DFT results

At the DFT (PBEsol) level, O6Sr2TiZr [C2/m] (-0.8% isotropic strain within the (001) plane) shows a volume of 13 Å³/atom.
At the TM level, MoP [Cmcm] (on the lattice of CrP) shows an electronic DOS in a window of about ±0.2 eV centered on the Fermi energy of 0.472 states/eV per atom and an avg. Fermi velocity vF of 5.968 10⁵ m/s.
At the SCAN level, Zr2SiPTe2 [P-4m2] (remark: doubtful: it includes the strain energy of another functional's geometry) shows a heat of formation of -1.0 eV per atom.
According to DFT (r2SCAN), AlInLi2S2Se2 [C2] has a mean interatomic distance between selenium and its 4 nearest neighbouring atoms of 2.514 angstrom and a mean interatomic distance between sulfur and its 4 nearest neighbouring atoms of 2.420 angstrom.
At the rVV10 level, HfS3Te3Zr2 [Cm] shows an electronic DOS in a window of about ±0.2 eV centered on the Fermi energy of 0.188 states/eV per atom.
Experimentally, CaSi (Cmcm) has a highest zone-centre phonon of 355.9 cm⁻¹ (film, micro-Raman at room temperature). At the hybrid DFT (HSE06) level, CrB-type calcium monosilicide (remark: without LO-TO splitting) shows a highest Γ-point phonon frequency of 388 1/cm.
According to DFT (LDA), BrHOPb [P63mc] has a volume of 19 Å³/atom.
At the rMS-RPBEl level, Hf2MoSi6 [C222] shows an electronic DOS in a window of about ±0.2 eV centered on the Fermi energy of 0.235 states/eV per atom.
According to hybrid DFT (HSE06), AlAs4Ga5P2 [R3] (+3.6% [1-100] uniaxial strain) has a volume of 23 Å³/atom.
According to PET-OMat-S (machine-learned potential), AlBaCuPd [R3m] has a frequency of the lowest Γ-point optical mode (negative values denote imaginary frequencies) of 52.98 1/cm.
According to DFT (PBEsol), NRuScTi2 [I4/mcm] has a volume of 14 Å³/atom.
According to rev-vdW-DF2, HfWSn [I4/mmm] has an electronic DOS in a window of about ±0.2 eV centered on the Fermi energy of 0.587 states/eV per atom.
At the hybrid DFT (HSE06) level, C4V3W [P-6m2] (lattice fixed to that of WMo3C4) shows an electronic DOS in a window of about ±0.2 eV centered on the Fermi energy of 0.541 states/eV per atom.
At the GFN1-xTB (tight binding) level, ordered W0.25Mo0.75S2 [P-6m2] (shear strain of +3.38% between the [1-100] and [0001] directions) (remark: doubtful: it relaxed to a cell whose proportions differ from the given one's by over 8%) shows a strain energy Es of 0.463 meV per atom and a shear stress of 0.234 GPa.
According to DFT (PBEsol), Ag2Al8RhTi [P422] (lattice fixed to that of TiRhCu2Al8) has an electronic DOS in a window of about ±0.4 eV centered on the Fermi energy of 0.464 states/eV per atom.
According to hybrid DFT (HSE06), ordered Hg0.2Zn0.8Te [I-4m2] (shear strain of +2.4% between the [100] and [001] directions) has an average distance from each atom to its closest neighbor of 2.674 angstrom, a shortest bond length from Te to its first coordination sphere of 2.652 angstrom and a longest center-to-vertex distance in the Te coordination polyhedron of 2.819 angstrom.